1. ordered Mg0.25Hg0.75Se in P-43m, No. 215: LDA average volume per atom 27.3 Å³/atom
2. CaO5PbZr in P-1, No. 2: PBEsol average volume per atom 14.0 Å³/atom
3. Co5Ni in P2/m, No. 10: PET-OMat-S (machine-learned potential) average volume per atom 10.8 Å³/atom
4. BrClCs in C2/m, No. 12: PBEsol average volume per atom 40.0 Å³/atom
5. KCuCl2 in I-42d: r2SCAN average volume per atom 24.0 Å³/atom
6. F6GaPbTl in P3, No. 143: HSE06 (remark: doubtful: it relaxed to a cell whose proportions differ from the given one's by over 8%) average volume per atom 18.1 Å³/atom
7. W in Im-3m, +0.75% uniaxial strain along [110]: r2SCAN average volume per atom 15.9 Å³/atom [experiment: unstrained W (Im-3m): volume 15.85 Å³/atom (diffraction)]
8. Ga2Al3PBi4 in R3m: PBEsol average volume per atom 29.3 Å³/atom
9. Ir2NiSc3 in Cmmm, No. 65: r2SCAN average volume per atom 16.3 Å³/atom
10. AlCoZnZr in F-43m, No. 216: r2SCAN average volume per atom 14.7 Å³/atom
11. Ag2Mg2P4Sr3 in P-3m1, No. 164: PET-OMAD-S (machine-learned potential) average volume per atom 22.7 Å³/atom
12. NbZr2 in P6/mmm, No. 191: SOGGA average volume per atom 20.1 Å³/atom
13. BNZr3 in R-3, No. 148: HSE06 average volume per atom 15.5 Å³/atom
14. In3SbTe4Zn in P1, No. 1: r2SCAN average volume per atom 34.8 Å³/atom
15. ordered ScIn0.75Ga0.25O3 in P-1, No. 2: TM average volume per atom 11.6 Å³/atom
16. yttrium orthoscandate in Imma, No. 74, at 15 gigapascals: r²SCAN+D3(BJ)-ATM average volume per atom 11.5 Å³/atom